DFT results

formula; space group; system; method; remark; result; lab value
Be2HgO6Zn3; P3m1, no. 156; -; r²SCAN; -; lowest zone-centre optic mode frequency (negative when imaginary) 13.63 1/cm; -
Ga2PbTe4; C2/m, no. 12; -; r²SCAN; -; bulk elastic modulus 20 GPa; -
Al3As7GaIn3; R3m, no. 160; -; r²SCAN; -; "lowest zone-centre optic mode frequency (negative when imaginary) 30.38 1/cm; orientation-averaged phonon thermal conductivity at room temperature 17.07 W/(m K); 300 K lattice thermal conductivity (LTC) transverse to the c axis 20.68 W/(m K); lattice thermal conductivity parallel to c (300 K) 9.841 W/(m K); orientation-averaged phonon thermal conductivity at room temperature for isotopically pure material 17.13 W/(m K)"; -
tetragonal zircon bismuth vanadium tetraoxide; -; +1.5% biaxial strain in the (001) plane; GGA-PBEsol; without LO-TO splitting; maximum zone-center phonon frequency (no LO-TO splitting) 849 1/cm; unstrained BiVO4 (I41/amd): highest zone-centre phonon = 858 cm⁻¹ (Raman)
InGa3Al3N7; R3m; -; r²SCAN-L; -; directional harmonic mean hole mass ⟨1/m_h*⟩⁻¹ 0.678 mₑ; -
CFO3RbSr; P-6m2, no. 187; +1% biaxial strain in the (10-10) plane; r²SCAN+D3(BJ)-ATM; -; computed band gap E_g 4.75 eV; -
Mg4Se5Zn; R3m, no. 160; -; HSE; without LO-TO splitting; maximum zone-center phonon frequency (no LO-TO splitting) 334 1/cm; -
BaRuPb2O6; R-3; on the lattice of CaRuPb2O6; HISS; -; "average DOS within approximately ±0.2 eV of the Fermi level 0.156 states/eV per atom; electron spin polarization in an energy window around E_F 100 %; maximum local spin moment 1.697 μ_B"; -
CuIn4Ni; P4/mmm, no. 123; -; SevenNet-0 (machine-learned potential); -; lowest zone-centre optic mode frequency (negative when imaginary) 58.77 1/cm; -
MgZn2S2Te; P3m1; -; r²SCAN; -; computed band gap E_g 1.00 eV; -
BaCu; P63/mmc, no. 194; -; optB88-vdW; -; volume 34.1 Å³ per atom; -
AgCuSe4TiZn; I-4, no. 82; -; GGA-PBEsol; -; volume 22.7 Å³ per atom; -